HSE06@PBE gives tetragonal gold monochloride (No. 141) a theoretical smallest direct gap of 2.357 eV.
r2SCAN meta-GGA gives MgZn4S4Se (R3m) a theoretical smallest direct gap of 2.229 eV.
MN15-L predicts that orthorhombic CdZn₃Se₃Te (No. 25) has a theoretical smallest direct gap of 1.394 eV.
HSE06 hybrid DFT gives rhombohedral tin(IV) selenide (No. 166) (at 1.5 GPa) a theoretical smallest direct gap of 1.037 eV. As measured, SnSe2 (P-3m1) at ambient pressure has a smallest direct gap of 1.62 eV (optical measurement).
r2SCAN meta-GGA predicts that rhombohedral scandium indium yttrium nitride Sc₂InYN₄ (No. 166) has a theoretical smallest direct gap of 1.968 eV.
LAK gives triclinic GePb₂Si₂C₄Sn (No. 1) a theoretical smallest direct gap of 0.992 eV.
WC gives trigonal CsGeAs (No. 156) a theoretical smallest direct gap of 0.442 eV.
r²SCANh predicts that Rb2NaAuO (P4/mmm) has a theoretical smallest direct gap of 1.621 eV.
mBJ predicts that NaIn2GaI4 (P2/m) (-0.75% uniaxial strain along [001]) has a theoretical smallest direct gap of 1.842 eV.
WC gives tetragonal rubidium magnesium antimonide RbMgSb (No. 129) (at 1 GPa) a theoretical smallest direct gap of 1.175 eV.
HSE06 hybrid DFT gives Li2CdI4 (P-42m) (+1.2% biaxial strain in the (001) plane) a theoretical smallest direct gap of 3.643 eV.
HSE06 hybrid DFT gives monoclinic Ge₂BiSbTe₅ (No. 8) (remark: doubtful: the gap is so narrow that the bands may be crossed or inverted) a theoretical smallest direct gap of 0.420 eV.